Simulation summary

Crystal  Space group  System  expt.  Method  Remark  Result
Mg2AsN3  Cmc21  -  -  a search for surface states (r2SCAN)  may differ on a face or cut of like energy  calculated intrusion of empty surface bands into the bulk gap 0.37 eV; calculated intrusion of filled surface bands into the bulk gap 0.05 eV; calculated energy range of the band gap covered by surface states 0.42 eV
Sc2Co2Al  Immm  -  -  r2SCAN (on a learned potential's structures, which DFT didn't relax again where its forces were small, with any size correction from that potential's own relaxations)  -  hydrogen interstitial migration energy for three-dimensional diffusion 0.765 eV
LuCuTe2  P3m1, No. 156  -  -  r2SCANh  -  net magnetization 0.00 μB per atom
alpha-Ta2C  P-3m1  (01-11) surface  -  DFT-r2SCAN  on (01−11), with the saddle 0.18 eV below the gas  dissociative adsorption barrier of gas-phase H2 (r2SCAN) 0 eV
InVCl3  R-3, No. 148  -  -  r2SCAN+rVV10  -  elastic shear modulus 8 GPa; Young's modulus E 21 GPa
ordered CuGaSe1.5S0.5  C2, No. 5  -  CuGaSe1.5S0.5 (alloy, I-42d): optical gap = 1.67 eV (absorption)  an optimally tuned hybrid with spin-orbit coupling  -  calculated energy gap 1.68 eV
Nb9O21(AsO4)  C2, No. 5  -  -  DFT-HSE06  -  calculated min. direct gap 3.85 eV; calculated band gap with SOC 3.75 eV
CuAu-ordered Ga0.5Al0.5As  P-4m2, No. 115  (100) surface plane  -  HSE06, as a correction to r2SCAN+rVV10  -  HSE06-calculated ionization energy (IE) 5.54 eV; E_vac − E_CBM (HSE06, most stable face) 3.67 eV
Ba3ZnO4  R-3c, No. 167  -  -  DFT-HSE06  -  calculated energy gap 3.48 eV
SiSe2  P-3m1  (0001) surface  -  r2SCAN+rVV10  -  ionization energy 5.95 eV
double perovskite Ca2MnReO6  -  neutral O vacancy  -  DFT-r2SCAN  -  change in total cell magnetization due to one vacancy 2 μ_B
Cd2Sn2AsP3  C2  -  -  derived from HSE06, and from the study of doping limits (r2SCAN+rVV10, against HSE06's band edges)  -  energy span from the hole-doping limit to the electron-doping limit 1.27 eV
L10 PtZn  -  neutral Zn vacancy, μ_Zn at the Zn-rich limit  -  DFT-r2SCAN  -  defect formation enthalpy ΔH_f 1.83 eV
MgGeTeO6  P-31c, No. 163  -  -  a hybrid's calculation of manganese's light (HSE06 ΔSCF on r2SCAN+U's structure, scaled to measurement)  -  luminescence energy of divalent manganese 2.073 eV
Zn6VO4(PO4)3  P1, No. 1  -  -  DFT-r2SCAN  -  net magnetization 0.00 μB per atom
Tm7Ta8VC16  P-1  -  -  DFT-r2SCAN  -  formation energy per atom -0.69 eV per atom
Ca2Ag5Zn5  Pmmm, No. 47  -  -  r2SCAN+rVV10  -  net magnetization 0.00 μB per atom
NiSc4O8  Cmmm  -  -  r2SCAN+U+rVV10  -  average volume per atom 9.9 Å3/atom
SrCu5Ga7  Imm2  -  -  DFT-r2SCAN  -  net magnetization 0.00 μB per atom
Al4GeO8  C2/m, No. 12  Al self-interstitial  -  r2SCAN, against HSE06's band edges  -  donor energy level below the bottom of the conduction band 1.28 eV; acceptor level above the VBM 4.66 eV; min(E_T − E_V, E_C − E_T) for the deepest defect level 2.26 eV
RuO4  P-43n, No. 218  N-on-O substitution  -  r2SCAN+rVV10, against HSE06's band edges  -  min(E_T − E_V, E_C − E_T) for the deepest defect level 1.52 eV; donor energy level below the bottom of the conduction band 1.52 eV
YZrSn  I4/mmm, No. 139  -  -  DFT-PBEsol  -  mass per unit volume 6.62 g cm⁻³; E_hull (compound itself excluded from the hull) 19 meV atom⁻¹; DOS at the Fermi level 1.27 per eV per atom
TlAgTe  Pnma  (100) surface  -  DFT-r2SCAN  -  specific surface energy 0.24 J/m²
K2Zn2Se3  C2/c, No. 15  -  -  r2SCAN+rVV10  -  formation energy per atom -1.09 eV per atom